Computed values

| Compound | Space group | experiment | Theory | Result |
|---|---|---|---|---|
| AlB2-type uranium diboride | - | a = 3.136, c = 3.988 Å (AlB2 type) | rev-vdW-DF2 | a 3.076 Å; c lattice constant 4.019 Å |
| Ni31Si12 | P321 | a = 6.667, c = 12.277 Å (γ, Ni31Si12 type) | RPBE | a 6.724 Å; c lattice constant 12.406 Å |
| skutterudite CeOs$_4$P$_{12}$ | - | a = 8.063 Å (X-ray diffraction) | r2SCAN+D4 | a 8.067 Å |
| NaBaP$_3$O$_9$ | P2$_1$2$_1$2$_1$, no. 19 | a = 5.785, b = 11.055, c = 12.278 Å (diffraction, on the paper's own axes) | r2SCANh | a 5.769 Å; lattice constant b 11.071 Å; c lattice constant 12.300 Å |